Simulation summary

According to r²SCAN, CaOsO2Se in P4/mmm (at 6 GPa) has a theoretical band gap of 0.0 eV. According to PET-OMat-S (machine-learned potential), LuCu6Al6 in Immm, No. 71 has a volume of 14 Å³ per atom. At the GGA-PBE level, LaSc3O6 in P3m1, No. 156 (at the lattice parameters of LaY3O6) shows a hole mass (harmonic mean over directions) of 4.104 m_e. At the PBE0@PBE level, Ge3Si3N8 in P-6, No. 174 ((0001) plane strained biaxially by +3%, remaining dimensions unchanged) shows a theoretical smallest direct gap of 4.655 eV. At the GGA-PBEsol level, Hf2Zr3CN4 in R-3m (+1% biaxial strain in the (0001) plane) shows a volume of 12 Å³ per atom. According to GGA-PBEsol, Au4NCl in I-4m2, No. 119 (under 8 GPa) has a volume of 17 Å³ per atom. At the PET-OMat-S (machine-learned potential) level, Fe4Ni in Fmmm, No. 69 (ε_biax = +2% in the (001) plane) shows an energy relative to the unstrained cell of 7.544 meV/atom and a mean in-plane stress, positive in tension of 5.087 GPa. At the GGA-PBE level, Ba3Mg2Bi3 in P-4m2, No. 115 shows a density of 5.627 g/cm³, a mean distance to the nearest neighbour of 3.487 Å, a lattice constant a of 4.961 Å, a lattice constant c of 13.04 Å and a mean distance from the Mg site to its first shell of neighbours of 3.452 Å. According to PET-OMAD-S+D3(BJ) (machine-learned potential), Y2Ga3Al2N7 in R3m has a volume of 10 Å³ per atom. At the GGA-PBEsol level, NaNbS2 in P63/mmc, No. 194 shows a static permittivity of 13. According to GGA-PBEsol, GST-124 in I-4m2, No. 119 has a volume of 31 Å³ per atom. At the SevenNet-0 (machine-learned potential) level, InSr2NbO6 in P4/mmm, No. 123 shows a volume of 14 Å³ per atom. When InSr2NbO6 (P21/c) is measured, the volume is 13.36 Å³/atom (diffraction). At the GGA-PBEsol level, Zr2Co2In in P4/mbm, No. 127 (-3% uniaxial strain parallel to [100]) shows an energy relative to the unstrained cell of 6.187 meV/atom and a uniaxial stress, positive in tension of -3.997 GPa. At the GGA-PBEsol level, stannic oxide in Fddd, No. 70 shows a density of 3.644 g/cm³, a mean distance to the nearest neighbour of 1.928 Å, a lattice constant a of 5.659 Å, a lattice constant b of 11.32 Å, a lattice constant c of 17.15 Å and a mean distance from the Sn site to its 4 nearest neighbours of 1.933 Å. When SnO2 (tetragonal, P42/mnm) is measured, the density is 7 g/cm³. At the GGA-PBE level, CsCl-type ruthenium monoaluminide (+1% uniaxial strain parallel to [111]) shows a volume of 14 Å³ per atom. Experimentally, unstrained RuAl (Pm-3m) has a volume of 13.39 Å³/atom (diffraction). At the GFN1-xTB (tight binding) level, GeSi5 in I-4m2, No. 119 (under 2 GPa) shows a volume of 22 Å³ per atom. At the PBE+D3(BJ) level, WSSe in Cm, No. 8 (ε_biax = +1.6% in the (100) plane) (remark: doubtful) shows a mean electron mass of 0.50 electron masses. According to GGA-PBEsol, Be2MnCo in Fm-3m has a theoretical band gap of 0.0 eV. At the GGA-PBE level, a two-dimensional structure of lead monoxide (εyy = +6%, other strain components zero, y in-plane and ⊥ shortest lattice vector) shows a theoretical smallest direct gap of 2.157 eV. At the GGA-PBEsol level, diamond cubic elemental silicon in Fd-3m, No. 227 shows a shear modulus (Hill average) of 61.62 GPa, a Young's modulus (Hill average) of 151.6 GPa, an elastic constant C11 of 156.4 GPa, an elastic constant C12 of 62.38 GPa and an elastic constant C44 of 73.84 GPa. Experimentally, it has a shear modulus of 66.5 GPa, a Young's modulus of 179 GPa (single crystal, 298 K, whisker), a C11 of 166 GPa (cubic, single crystal, 298 K), a C12 of 64 GPa (cubic, single crystal, 298 K) and a C44 of 79.51 GPa (298 K). According to GW (G0W0@PBE), zirconium oxide in P42/nmc, No. 137 (uniaxially strained by +3.6% along [110], zero transverse strain) has a theoretical band gap of 5.1 eV. When unstrained ZrO2 (tetragonal, P42/nmc) is measured, the band gap is 5.8 eV. According to GGA-PBE, ZnO in P63mc has a theoretical smallest direct gap of 0.679 eV. As measured, ZnO (wurtzite, P63mc) has a band gap of 3.2 eV. According to EAM (force field), PtCu3 in Pm-3m (on the lattice of PtNi3) has a bulk modulus of 202 GPa. According to GGA-PBE, AgCoAsCl in R3m, No. 160 has a mean electron mass of 0.53 electron masses. According to GGA-PBE, Nb2AsP in Cm, No. 8 (+0.8% uniaxial strain parallel to [100]) has a density of states within about 0.4 eV of the Fermi level of 0.294 states/eV per atom, an energy relative to the unstrained cell of 0.521 meV/atom and a uniaxial stress, positive in tension of 1.436 GPa. At the PET-OMAD-S (machine-learned potential) level, CdTl2SnSb4 in Cm shows a lowest optical phonon at the zone centre (negative if imaginary) of 25.49 cm⁻¹. At the GGA-PBEsol level, MnPd2 in Pnma, No. 62 (ε_biax = -1% in the (001) plane) shows a lattice constant a of 5.344 Å, a lattice constant b of 3.890 Å, a lattice constant c of 8.107 Å, a density of 10.55 g/cm³, a mean distance to the nearest neighbour of 2.646 Å and a shortest distance from Mn to its first shell of neighbours of 2.636 Å. At the GGA-PBEsol level, SnC5 in P3m1 shows a density of states within about 0.2 eV of the Fermi level of 0.157 states/eV per atom. According to PET-OMAD-S+D3(BJ) (machine-learned potential), KSnP in P63mc, No. 186 has an energy of formation of -0.4 eV per atom. At the PBE+D3(BJ) level, In3PAs2 in I-4m2, No. 119 shows a theoretical band gap of 0.0 eV. Experiment gives In3PAs2 (alloy, F-43m) a band gap of 0.7 eV (0 K, transmission edge and photoluminescence). According to GGA-PBE, vanadium(IV) oxide(B) (under 3 GPa) has a density of states within about 0.4 eV of the Fermi level of 0.412 states/eV per atom, a spin polarisation near the Fermi level of 90.62 %, a largest spin moment on one atom of 1.148 μB and an enthalpy relative to the anatase structure of -44.99 meV/atom. According to r²SCAN, a two-dimensional structure of Pd5AlI2 has a lowest optical phonon at the zone centre (negative if imaginary) of 58.43 cm⁻¹.